{"formula": "Al3Ga3TeSe2S3", "sg": "No. 157", "xc": "DSH+SOC", "theoretical minimum direct band gap [eV]": 2.755}
{"formula": "indium gallium aluminum phosphide InGaAl2P4", "sg": "No. 111", "xc": "HSE06", "theoretical minimum direct band gap [eV]": 2.342}
{"formula": "SiC", "sg": "No. 187", "case": "at 2 GPa", "xc": "r2SCAN+rVV10", "theoretical minimum direct band gap [eV]": 2.129, "lab value": "SiC (cubic, F-43m) at ambient pressure: smallest direct gap = 6.0 eV (300 K)"}
{"formula": "MgZnSSe", "sg": "Pmm2", "case": "+2% biaxial strain in the (001) plane, other dimensions held", "xc": "PBEsol", "theoretical minimum direct band gap [eV]": 1.839}
{"formula": "Cd2GeSiAs4", "sg": "I-4", "case": "at 3 GPa", "xc": "HSE06", "theoretical minimum direct band gap [eV]": 1.204}
{"formula": "monoclinic HfO2", "case": "+1% [001] uniaxial strain", "xc": "evGW0@PBEsol", "theoretical minimum direct band gap [eV]": 6.086, "lab value": "unstrained HfO2 (monoclinic, P21/c): smallest direct gap = 5.61 eV (powder, 300 K, diffuse reflectance)"}
{"formula": "Cd7HgSe8", "sg": "P3m1", "case": "on the lattice of Cd7HgS8", "xc": "DD-PBE0", "theoretical minimum direct band gap [eV]": 1.363}
{"formula": "Cd5S2Se3", "sg": "No. 160", "case": "(0001)-plane biaxial strain: +1%, cell clamped out of plane", "xc": "HSE06", "theoretical minimum direct band gap [eV]": 1.506, "ΔE vs. the undeformed cell [meV/atom]": 2.079, "mean in-plane stress σ∥ (positive = tensile) [GPa]": 1.184}
{"formula": "RbSeO4", "sg": "P-1", "xc": "HISS", "theoretical minimum direct band gap [eV]": 7.075}
{"formula": "indium aluminum antimonide InAl4Sb5", "sg": "No. 82", "case": "same cell size and shape as GaAl4Sb5", "xc": "HSEsol", "theoretical minimum direct band gap [eV]": 2.072}
{"formula": "Ba3Se2Te", "sg": "No. 164", "case": "same cell size and shape as Pb3Se2Te", "xc": "TM", "theoretical minimum direct band gap [eV]": 1.339}
{"formula": "scandium gallium aluminum nitride ScGaAlN3", "sg": "No. 44", "case": "-0.75% [010] uniaxial strain", "xc": "rev-vdW-DF2", "theoretical minimum direct band gap [eV]": 2.044}
{"formula": "ZrSn2O6", "sg": "P-31m", "xc": "GW (G0W0@r2SCAN)", "theoretical minimum direct band gap [eV]": 5.153}
{"formula": "SiSn", "sg": "No. 44", "case": "at 1 GPa", "xc": "r2SCAN", "remark": "doubtful: the gap is so narrow that the bands may be crossed or inverted", "theoretical minimum direct band gap [eV]": 0.341}
{"formula": "magnesium zinc tungsten oxide MgZn3W4O16", "sg": "No. 3", "xc": "LMBJ", "theoretical minimum direct band gap [eV]": 4.314}
{"formula": "silver scandium sulfide AgScS2", "sg": "No. 115", "xc": "CAM-B3LYP", "theoretical minimum direct band gap [eV]": 6.300}
{"formula": "barium titanium oxide BaTiO3", "sg": "No. 38", "case": "[010]–[001] shear strain: +3%", "xc": "HSE06", "theoretical minimum direct band gap [eV]": 4.053, "lab value": "unstrained BaTiO3 (tetragonal, P4mm): smallest direct gap = 3.13 eV (single crystal, 298 K, from k^2 extrapolation, optical absorption edge)"}
{"formula": "Al3InSbAs3", "sg": "No. 156", "xc": "LC-ωPBE", "theoretical minimum direct band gap [eV]": 5.597}
{"formula": "IrAsTe", "sg": "Pca21", "xc": "r2SCAN0", "theoretical minimum direct band gap [eV]": 2.692}
{"formula": "bismuth gallium aluminum arsenide BiGa2Al3As6", "sg": "No. 156", "xc": "HSE06", "theoretical minimum direct band gap [eV]": 1.070, "directionally averaged hole effective mass (harmonic mean) [m_0]": 0.616}
{"formula": "titanium ruthenium iron germanide TiRuFeGe", "sg": "No. 216", "xc": "HISS", "theoretical minimum direct band gap [eV]": 2.079, "directionally averaged hole effective mass (harmonic mean) [m_0]": 0.324}
{"formula": "ScTlGeCl6", "sg": "P312", "xc": "PBEsol", "theoretical minimum direct band gap [eV]": 3.056}
{"formula": "scandium indium nitride Sc2InN3", "sg": "No. 164", "case": "+0.5% [0001] uniaxial strain", "xc": "GW (G0W0@r2SCAN)", "theoretical minimum direct band gap [eV]": 3.281}
{"formula": "AgGeTaO5", "sg": "No. 15", "xc": "v2-sregTM", "theoretical minimum direct band gap [eV]": 2.442}